Simulation summary

| compound | symmetry | case | theory | remark | result | observed |
|---|---|---|---|---|---|---|
| Al2NP | P3m1 | biaxially strained by +2% in the (0001) plane | DFT-PBEsol | - | softest optical mode frequency at q = 0 (negative if unstable) 144.8 1/cm | - |
| Co2RuSi6 | P-3m1 | - | PET-OMat-S (machine-learned potential) | - | Hill shear modulus 52.87 GPa; E_Hill 142.2 GPa; elastic modulus C11 211.7 GPa; elastic modulus C12 103.5 GPa; elastic modulus C13 131.4 GPa; elastic modulus C33 228.3 GPa | - |
| NbN | P63mc | - | SevenNet-0 (machine-learned potential) | - | volume 13.4 Å³/atom | NbN (Fm-3m): volume 10.47 Å³/atom (diffraction) |
| Fe2CoPd5 | P4/mmm | biaxially strained by -1.5% in the (100) plane | DFT-PBEsol | - | net magnetization 1.21 μ_B/atom | - |
| Sc2PCl | Fmmm | - | DFT-r2SCAN | - | formation energy -1.32 eV/atom | - |
| InScO2 | P63/mmc | - | MACE-MPA-0 (machine-learned potential) | - | softest optical mode frequency at q = 0 (negative if unstable) 28.62 1/cm | - |
| Sn2Ge5Si5 | P3m1 | ε_[11-20] = +1%, uniaxial | DFT-PBE | - | total energy per atom referenced to zero strain 0.841 meV per atom; stress along the uniaxial loading direction (positive for tension) 1.101 GPa | - |
| WMoN3F3 | Cm | - | rev-vdW-DF2 | - | volume 15.6 Å³/atom | - |
| HfSiTe | P4/nmm | - | DFT-PBEsol | without LO-TO splitting | maximum zone-center phonon frequency (no LO-TO splitting) 323 1/cm | - |
| SnHfSi2O8 | P3m1 | - | DFT-PBEsol | - | computed electronic band gap 3.08 eV | - |
| Ni2OSI2 | Pmm2 | - | rev-vdW-DF2 | - | volume 21.1 Å³/atom | - |
| NdLaCrGa6 | F-43m | - | DFT-r2SCAN | - | net magnetization 0.63 μ_B/atom | - |